Simulation summary

Q: What does GGA-PBE give for 1T-titanium diselenide?
A: The polycrystalline shear modulus G is 11.5 GPa, the tensile modulus (isotropic) is 27.4 GPa, the effective isotropic Poisson ratio is 0.197, the c11 is 91.7 GPa, the c12 is 19.3 GPa and the c13 is 1.5 GPa.
As measured, TiSe2 (P-3m1) has a C11 of 120 GPa (trigonal, single crystal, inelastic neutron scattering) and a C12 of 42 GPa (trigonal, single crystal, inelastic neutron scattering).

Q: What does r2SCAN0 give for L21 Ni2VGa?
A: The cell volume per atom is 12.6 A^3/atom.
In the lab, Ni2VGa (Fm-3m) shows a volume of 12.23 Å³/atom (diffraction).

Q: What does r2SCAN0 give for NaGe3P3 (Pmc21, orthorhombic)?
A: The cell volume per atom is 22.6 A^3/atom.
In experiments on it, the volume is 22.51 Å³/atom (93 K, diffraction).

Task: estimate the BLYP result for orthorhombic cobalt monophosphide.
Answer: incompressibility 153 GPa

Task: estimate the HSE06+D3 result for Nb5Ge3 (I4/mcm, tetragonal).
Answer: formation energy from the elements -0.69 eV atom⁻¹

Task: estimate the GGA-PBEsol result for Hf3Si2 (P4/mbm, tetragonal).
Answer: cell parameter a 6.976 Å and c-axis lattice parameter 3.610 Å
As measured, Hf3Si2 (P4/mbm) has a = 6.988, c = 3.675 Å (X-ray diffraction).

Task: estimate the revPBE+D3 result for BaFeSi4O10 (P4/ncc, tetragonal) (remark: D3 may have made this false).
Answer: cell volume per atom 14.5 A^3/atom
When it is measured, the volume is 14.19 Å³/atom (diffraction).

Task: estimate the r²SCAN result for 2-manganese tetraphosphide.
Answer: cell volume per atom 14.5 A^3/atom
Experimentally, it has a volume of 14.61 Å³/atom (diffraction).